Calculated properties

At the DFT-LDA level, tetragonal Co$_2$FeNi in P4/mmm (-2% strain applied along the [100] axis) shows a cell length c of 3.462 Å, a density of 9.533 g cm⁻³, a mean nearest-neighbour distance of 2.416 Å, a minimum first-shell distance around Fe of 2.416 Å, a longest Fe–neighbour distance in the first coordination sphere of 2.451 Å and a strain averaged over the two transverse directions of 0.831 %.
According to GGA-PBEsol, rhombohedral HgSeTeZn in R3m (remark: doubtful) has a cell length c of 21.05 Å.
At the r²SCAN level, rhombohedral N$_5$Ti$_4$Zr in R-3m (remark: doubtful) shows a cell length c of 37.37 Å.
At the GGA-PBE level, BaSrIrO4 in I4mm (-4.5% uniaxial strain along [100]) shows a cell length c of 13.30 Å, a density of 7.663 g cm⁻³, a mean nearest-neighbour distance of 2.179 Å, a minimum first-shell distance around Ba of 2.591 Å, a longest Ba–neighbour distance in the first coordination sphere of 2.949 Å and a strain averaged over the two transverse directions of 1.755 %.
According to GGA-PBE, tetragonal O$_4$TiZr in I4$_1$/amd (+1.5% (100) biaxial strain) has a cell length c of 6.525 Å, a density of 4.397 g cm⁻³, a mean nearest-neighbour distance of 1.868 Å, a minimum first-shell distance around Ti of 1.813 Å, a longest Ti–neighbour distance in the first coordination sphere of 1.830 Å and a strain along the (100) plane normal of -1.226 %. In experiments on unstrained O4TiZr (orthorhombic, Pbcn), the density is 5.15 g/cm³ (theoretical density from unit cell).
At the GGA-PBEsol level, RuNiAl2 in P4/mmm (-1.5% uniaxial strain along [100]) shows a cell length c of 5.695 Å, a density of 7.127 g cm⁻³, a mean nearest-neighbour distance of 2.528 Å, a minimum first-shell distance around Ni of 2.526 Å, a longest Ni–neighbour distance in the first coordination sphere of 2.988 Å and a strain averaged over the two transverse directions of 0.459 %.
According to r²SCAN, CePd2Ge2 in I4/mmm (at 8 GPa) (remark: doubtful) has a cell length c of 10.06 Å. In experiments on CePd2Ge2 (ThCr2Si2-type tetragonal, I4/mmm) at ambient pressure, a = 4.341, c = 10.042 Å (x-ray powder diffraction).
At the rev-vdW-DF2 level, W2Hf2SeTe7 in P3m1 (remark: doubtful) shows a cell length c of 28.04 Å.
At the GGA-PBEsol level, ScInAl2O6 in R3 (+2% biaxial strain in the (10-10) plane) shows a cell length c of 13.52 Å, a density of 5.016 g cm⁻³, a mean nearest-neighbour distance of 1.933 Å, a minimum first-shell distance around O of 1.883 Å, a longest O–neighbour distance in the first coordination sphere of 2.303 Å and a strain along the (10-10) plane normal of -1.355 %.
At the GGA-PBEsol level, tetragonal NbP in I4$_1$md (+0.75% (100) biaxial strain) shows a cell length c of 11.37 Å, a density of 6.561 g cm⁻³, a mean nearest-neighbour distance of 2.526 Å, a minimum first-shell distance around Nb of 2.522 Å, a longest Nb–neighbour distance in the first coordination sphere of 2.530 Å and a strain along the (100) plane normal of -0.619 %. In the lab, unstrained NbP (β, I41md) shows a density of 6.54 g/cm³ (X-ray). In the lab, unstrained NbP (β, NbAs type, I41md) shows a = 3.334, c = 11.378 Å.
According to GGA-PBE, ScInGaAlS6 in R3 (-0.5% biaxial strain in the (11-20) plane) has a cell length c of 17.03 Å, a density of 3.731 g cm⁻³, a mean nearest-neighbour distance of 2.463 Å, a minimum first-shell distance around Ga of 2.445 Å, a longest Ga–neighbour distance in the first coordination sphere of 2.570 Å and a strain along the (11-20) plane normal of 0.478 %.
At the GGA-PBE level, Ni2B in I4/mcm (+2% biaxial strain in the (100) plane) shows a cell length c of 4.351 Å, a density of 7.887 g cm⁻³, a mean nearest-neighbour distance of 2.130 Å, a minimum first-shell distance around Ni of 2.130 Å and a longest Ni–neighbour distance in the first coordination sphere of 2.788 Å. Experiment gives unstrained Ni2B (I4/mcm) a = 4.977, c = 4.235 Å (powder XRD) and a density of 7.9 g/cm³ (298 K).
According to GGA-PBE, rhombohedral Si$_4$Sn in R-3m (-2.4% (10-10) biaxial strain) has a cell length c of 48.40 Å, a density of 3.419 g cm⁻³, a mean nearest-neighbour distance of 2.378 Å, a minimum first-shell distance around Sn of 2.511 Å, a longest Sn–neighbour distance in the first coordination sphere of 2.573 Å and a strain along the (10-10) plane normal of 1.397 %.
At the DFT-LDA level, tetragonal Ba$_2$O$_6$TiZr in P4mm (+2% strain applied along the [100] axis) shows a cell length c of 4.101 Å, a density of 6.298 g cm⁻³, a mean nearest-neighbour distance of 2.119 Å, a minimum first-shell distance around Ti of 1.804 Å, a longest Ti–neighbour distance in the first coordination sphere of 1.966 Å and a strain averaged over the two transverse directions of -0.530 %.
According to GGA-PBEsol, tetragonal Ba$_2$Ca$_2$HgO$_8$Zn$_3$ in P4/mmm (-0.8% strain applied along the [100] axis) has a cell length c of 15.33 Å, a density of 6.114 g cm⁻³, a mean nearest-neighbour distance of 2.131 Å, a minimum first-shell distance around Hg of 2.001 Å, a longest Hg–neighbour distance in the first coordination sphere of 2.001 Å and a strain averaged over the two transverse directions of 0.290 %.
According to DFT-LDA, HfZrC2 in P4/mmm (-1.5% uniaxial strain along [100]) has a cell length c of 4.622 Å, a density of 10.02 g cm⁻³, a mean nearest-neighbour distance of 2.295 Å, a minimum first-shell distance around Hf of 2.295 Å, a longest Hf–neighbour distance in the first coordination sphere of 2.311 Å and a strain averaged over the two transverse directions of 0.330 %.
According to GGA-PBEsol, Mn2Te3 in R-3c (-1.6% biaxial strain in the (0001) plane) (remark: doubtful) has a cell length c of 17.39 Å, a mean nearest-neighbour distance of 2.616 Å and a minimum first-shell distance around Te of 2.616 Å.
According to GGA-PBE, La2FeAlO6 in I4/m (+1.5% biaxial strain in the (110) plane) has a cell length c of 7.874 Å.
According to GGA-PBEsol, tetragonal Li$_4$O$_4$W in I4/m (-1% strain applied along the [100] axis) has a cell length c of 3.240 Å, a density of 4.933 g cm⁻³, a mean nearest-neighbour distance of 1.906 Å, a minimum first-shell distance around Li of 1.901 Å and a longest Li–neighbour distance in the first coordination sphere of 2.048 Å.
According to GGA-PBE, InCrO3 in R3c (+1% biaxial strain in the (10-10) plane) has a cell length c of 13.99 Å, a density of 6.264 g cm⁻³, a mean nearest-neighbour distance of 2.024 Å, a minimum first-shell distance around O of 1.992 Å, a longest O–neighbour distance in the first coordination sphere of 2.300 Å and a strain along the (10-10) plane normal of -0.839 %.
At the GGA-PBE level, tetragonal Ga$_2$Pd$_2$Sm in I4/mmm (-0.8% strain applied along the [100] axis) shows a cell length c of 10.87 Å, a density of 8.537 g cm⁻³, a mean nearest-neighbour distance of 2.686 Å, a minimum first-shell distance around Pd of 2.538 Å, a longest Pd–neighbour distance in the first coordination sphere of 2.543 Å and a strain averaged over the two transverse directions of 0.294 %. In the lab, unstrained Ga2Pd2Sm (I4/mmm) shows a = 4.217, c = 10.414 Å (298 K, diffraction).
At the GGA-PBEsol level, MnTe in P63/mmc (-1% biaxial strain in the (0001) plane) (remark: doubtful) shows a cell length c of 6.237 Å and a longest Mn–neighbour distance in the first coordination sphere of 3.119 Å. As measured, unstrained MnTe (NiAs type, P63/mmc) has a = 4.12, c = 6.69 Å.
At the rev-vdW-DF2 level, rhombohedral SSn in R3m (remark: doubtful) shows a cell length c of 10.07 Å.
At the GGA-PBEsol level, hexagonal Mg2Ni in P6222 (+0.75% biaxial strain in the (10-10) plane) shows a cell length c of 13.17 Å, a density of 3.537 g cm⁻³, a mean nearest-neighbour distance of 2.621 Å, a minimum first-shell distance around Ni of 2.566 Å, a longest Ni–neighbour distance in the first coordination sphere of 2.675 Å and a strain along the (10-10) plane normal of -0.477 %. Experiment gives unstrained Mg2Ni (Mg2Ni type, P6222) a = 5.19, c = 13.21 Å and a density of 3.46 g/cm³.